[DFT (r2SCAN)] PtAu2Zn (#123): calculated density = 17.10 g/cm³, average nearest-neighbor distance = 2.802 Å, lattice parameter along the a axis = 3.962 Å, c = 4.049 Å, average distance from the Pt site to its 12 nearest neighbors = 2.822 Å
[PBEsol+D3] Cd2Zn4SeS5 (#1), +3% axial strain in the [001] direction: volume per atom = 21 A^3/atom
[optB88-vdW] ilmenite-type zinc metastannate (#148): volume per atom = 12 A^3/atom
[DFT (PBEsol)] Cs2TlGaSe6 (#8): calculated electronic band gap = 0.0 eV
[AM05] SrHfV2O8 (#12) (remark: doubtful: it includes the strain energy of another functional's geometry): formation enthalpy = -2.8 eV per atom
[AK13] Y4ScAlN6 (#12): ε∞ (isotropic average) = 8.026, directionally averaged long-wavelength refractive index = 2.833
[MACE-MPA-0 (machine-learned potential)] quaternary Heusler MnCoNiSn (F-43m), +1% biaxial strain in the (001) plane: energy relative to the unstrained structure = 0.922 meV atom⁻¹, average in-plane stress (tensile positive) = 1.121 GPa
[DFT (r2SCAN)] BaSb2As2O11 (#166): volume per atom = 15 A^3/atom
[DFT (LDA)] PtGe2 (platinum digermanide) (#225): volume per atom = 18 A^3/atom; vs lab value: PtGe2 (Pnnm): volume 17.39 Å³/atom (diffraction)
[DFT (r2SCAN)] Mg2CuGaS4 (#121): volume per atom = 21 A^3/atom
[DFT (PBEsol)] LiAgAl2Te4 (I-42m): arithmetic mean of the Voigt and Reuss shear moduli = 14.62 GPa, Young's modulus (Voigt–Reuss–Hill average) = 39.04 GPa, C11 = 52.38 GPa, C12 = 36.78 GPa, C13 = 31.01 GPa, C33 = 53.43 GPa
[DFT (r2SCAN)] Mo2Ru3Ag2Rh (#38): formation enthalpy = 0.3 eV per atom
[hybrid DFT (HSE06)] BeZn2SeTeS (#8): formation enthalpy = -0.8 eV per atom
[HSE12] Rb2PdHg2Cl8 (#12), sheared by +2.25% between the [010] and [001] axes: calculated lowest direct band-gap energy E_dir = 3.920 eV
[DFT (r2SCAN)] SnAu2InSb2 (#115): ħω_p (directional average) = 5.157 eV, ħω_p,ab = 5.152 eV, c-axis Drude plasma frequency = 5.167 eV, product of resistivity and electron mean free path, averaged over directions = 15.13 10⁻¹⁶ Ω m², ρ0λ within the basal plane = 15.22 10⁻¹⁶ Ω m², product of resistivity and electron mean free path along the c direction = 14.94 10⁻¹⁶ Ω m²
[DFT (r2SCAN)] CsRbNa2S2 (#99): volume per atom = 29 A^3/atom
[hybrid DFT (HSE06)] HfRu2Ga (#123): volume per atom = 15 A^3/atom
[DFT (PBEsol)] Cs2NaRhF6 (#225): static dielectric constant κ = 7
[hybrid DFT (HSE06)] α-tin, (001)-plane biaxial strain: +2.4% (remark: doubtful): calculated lowest direct band-gap energy E_dir = 0.360 eV; vs lab value: unstrained Sn (α, Fd-3m): band gap 0.0 eV (0 K)
[DFT (r2SCAN)] V3CrB8 (#191): volume per atom = 8 A^3/atom
[hybrid DFT (HSE06)] CuCdSn2Sb4 (#82): electronic DOS in a window of about ±0.2 eV centered on the Fermi energy = 0.353 states/eV per atom
[rev-vdW-DF2] PtIr2Cu3 (P-6m2), +2.25% biaxial strain in the (0001) plane: volume per atom = 14 A^3/atom
[DFT (PBEsol)] AlGaN2 (P4/mmm): Tr(κL)/3 at 300 K = 25.43 W/m-K, κph(300 K) perpendicular to the c axis = 27.13 W/m-K, phonon thermal conductivity along the c-axis at 300 K = 22.04 W/m-K, Tr(κL)/3 at 300 K with zero isotopic mass variance = 25.58 W/m-K
[r2SCAN50+SOC] CdHg3S3Se (#160): calculated lowest direct band-gap energy E_dir = 2.434 eV
[hybrid DFT (HSE06)] MoCoAl5 (#123): net magnetic moment μ = 0.1 μ_B/atom
[HSE12s] IrAl (#123): calculated electronic band gap = 0.0 eV
[DFT (r2SCAN)] Lu2C3N6 (#167): lattice parameter along the a axis = 6.269 Å, c = 29.46 Å, calculated density = 4.671 g/cm³, average nearest-neighbor distance = 1.413 Å, mean nearest-neighbour (NN) distance of lutetium for a coordination number of 6 = 2.302 Å; vs lab value: a = 6.267, c = 29.367 Å (293 K, diffraction)
[DFT (r2SCAN)] Al3P2As (#44): volume per atom = 21 A^3/atom
[HISS] La2IrAg (#11): volume per atom = 27 A^3/atom
[G0W0+BSE] MgSnBr6 (#148): electron–hole binding energy of the lowest direct excitonic state = 0.537 eV, lowest bright exciton energy = 2.535 eV
[DFT (r2SCAN)] NbTi2MoB4 (#38): volume per atom = 11 A^3/atom
[r2SCAN+rVV10] Si3C (#160), at a pressure of 5 GPa: electronic DOS in a window of about ±0.2 eV centered on the Fermi energy = 0.174 states/eV per atom, mean Fermi velocity ⟨vF⟩ = 7.443 10⁵ m/s